First-principles data

We ran r2SCAN on rhombohedral Lu2ThS [R-3m, #166] and found that its volume is 25.7 Å³/atom.
When β-ZrNCl is calculated with r²SCAN+D4, the hole mass in the lightest direction is 1.11 mₑ, the hole mass in the heaviest direction is 1.25 mₑ, the holes' distance to the next band at their edge is 1.61 eV and the mean electron mass within the layers is 0.54 mₑ.
We ran r2SCAN on ZrTiN2 [R-3m] and found that its density is 6.43 g/cm³, its cohesive energy is 6.87 eV/atom and its states at Fermi level is 0.40 per eV per atom.
When tetragonal Ba2SnSi2O8 [P4bm, #100] is calculated with r2SCAN, the density is 4.91 g/cm³, the energy above competing phases is 52 meV/atom and the cohesive energy is 5.90 eV/atom.
We ran r²SCAN+U+rVV10 on rhombohedral InCrO3 [R3c, #161] and found that its density is 6.54 g/cm³ and its energy above competing phases is 38 meV/atom.
We ran PBEsol on trigonal YH [P-3m1, #164] and found that its resistivity at 300 K of a square wire 8 nm wide is 36.9 μΩ cm.
When rhombohedral SrYS2 [R-3m, #166] is calculated with PBEsol, the magnetic moment is 0.00 μB/atom.
When cubic BaHgO3 [Pm-3m, #221] is calculated with r2SCAN, the theoretical band gap is 0.00 eV.
We ran Boltzmann equation in PET-OMAD (on a structure that the potential relaxed and DFT didn't) on Zn2GaTaN4 [I-4] (temperature: 300, grain: 20) and found that its mean lattice thermal conductivity at 300 K by the Boltzmann equation in a learned potential is 38.70 W/(m K), its lattice thermal conductivity in its best direction at 300 K by the Boltzmann equation in a learned potential is 40.30 W/(m K), its lattice thermal conductivity in its worst direction at 300 K by the Boltzmann equation in a learned potential is 37.9 W/(m K), its ratio of the best direction's lattice thermal conductivity to the worst's at 300 K by the Boltzmann equation in a learned potential is 1.06, its mean lattice thermal conductivity with one isotope of each element at 300 K by the Boltzmann equation in a learned potential is 41.10 W/(m K) and its mean width of the phonons, as a share of their frequency, at 300 K by the Boltzmann equation in a learned potential is 0.6 %.
When trigonal Li2MgO2 [P-3m1, #164] is calculated with r2SCAN (remark: without LO-TO splitting), the highest zone-center phonon is 627 cm-1.
When Cd2NF (alloy, Fm-3m) is measured, the optical gap is 2.48 eV (298 K, UV-vis diffuse reflectance). When tetragonal Cd2NF [I41/amd, #141] is calculated with HSE06, the theoretical band gap is 0.00 eV.
When Au3ScCl6 [R-3] is calculated with r²SCAN+rVV10, the density is 5.90 g/cm³, the energy above competing phases is 36 meV/atom and the cohesive energy is 3.51 eV/atom.
We ran r2SCAN on monoclinic Ac2Hf3O9 [C2/m, #12] and found that its theoretical least direct gap is 4.16 eV.
As measured, CaMoO4 (I41/a) has a density of 4.35 g/cm³. We ran r2SCAN on scheelite-type CaMoO4 [I41/a] and found that its density is 4.27 g/cm³ and its cohesive energy is 5.93 eV/atom.
We ran r2SCAN on tetragonal RbInO2 [I-42d, #122] and found that its volume is 19.2 Å³/atom.
When K2NaInP2 (Ibam) is measured, the volume is 27.34 Å³/atom (diffraction). We ran r²SCAN+rVV10 on orthorhombic K2NaInP2 [Ibam, #72] and found that its volume is 26.9 Å³/atom.
When RbZnP [P63/mmc] is calculated with HSE06, the theoretical least direct gap is 1.50 eV.
When monoclinic ZnMoO4 [P2/c, #13] is calculated with r2SCAN, the electronic permittivity is 5.52.
When cubic Sc2Zr2Pt3Cu [Pn-3m, #224] is calculated with r2SCAN, the share of sunlight that a flat surface absorbs is 40 %, the plasmonic quality −ε1/ε2 at 633 nm is 0.74, the reflectance at 633 nm is 62 %, the transmittance of daylight through a film 10 nm thick is 48 %, the contrast of the reflectance between polarisations at 633 nm is 0 points and the ratio of the second-greatest to the greatest of the three principal plasma energies is 1.
We ran r2SCAN on LiCaAu2 [Fm-3m] and found that its formation energy is -0.65 eV/atom.
We ran r²SCAN+rVV10 on cubic Tl2SnCl6 [Fm-3m, #225] and found that its formation energy is -1.31 eV/atom.
When trigonal Ca3CuCd5 [P-3m1, #164] (wavelength: 300, thickness: 10) is calculated with PBEsol, the least plasma energy over polarisations is 5.19 eV and the ratio of the second-greatest to the greatest of the three principal plasma energies is 1.
When delafossite CuScO2 [R-3m, #166] is calculated with r2SCAN, the electron effective mass is 0.75 m_e.
We ran r²SCAN+D4, averaged at 300 K on hexagonal Ge2Sb2Te5 [P-3m1, #164] and found that its mean hole mass is 0.11 mₑ.
When trigonal TaH2 [P-3m1, #164] is calculated with r2SCAN, the highest vibration at Γ, without the longitudinal shift is 1521 cm⁻¹, the lowest optical vibration is 124 cm⁻¹ and the frequency of H with the other atoms held is 1245 cm⁻¹.
We ran r²SCAN+rVV10 with independent particles and HSE06's gap, at long wavelengths on rhombohedral RbNbS2 [R3m, #160] (gap: HSE06, wavelength: 589, thickness: 500) and found that its long-wave refractive index by independent particles is 3.24 and its long-wave birefringence by independent particles is 0.796.
We ran r2SCAN on hexagonal Sr6PdCd2 [P-62m, #189] and found that its volume is 38.1 Å³/atom.
When trigonal Cs3Tl(TeO3)2 [P3, #143] is calculated with r2SCAN, the formation energy is -1.44 eV/atom.
When cubic AgScS2 [Fd-3m, #227] is calculated with r²SCAN+rVV10, the formation energy is -1.41 eV/atom.
We ran r²SCAN+rVV10 on monoclinic RbNbOCl4 [C2, #5] and found that its hydrostatic piezoelectric coefficient is 8.4 pC/N, its least principal strain coefficient in a field along the polar axis is -8.4 pC/N, its largest piezoelectric shear coefficient is 24.2 pC/N and its largest coupling of a shear thickness vibration is 10.1 %.
We ran r2SCAN on Ca2N [R-3m] and found that its phonon-limited resistivity at 300 K along the best direction is 6.68 μΩ cm.
When tetragonal Li2SrSiS4 [I-42m, #121] is calculated with r2SCAN, the depth of absorption at 30.4 nm by TDDFT is 92.4 nm, the depth of absorption at 58.4 nm by TDDFT is 17.4 nm, the reflectance at 30.4 nm by TDDFT is 0.35 %, the reflectance at 58.4 nm by TDDFT is 4.7 % and the depth of absorption at 30.4 nm over that at 58.4 nm is 5.3.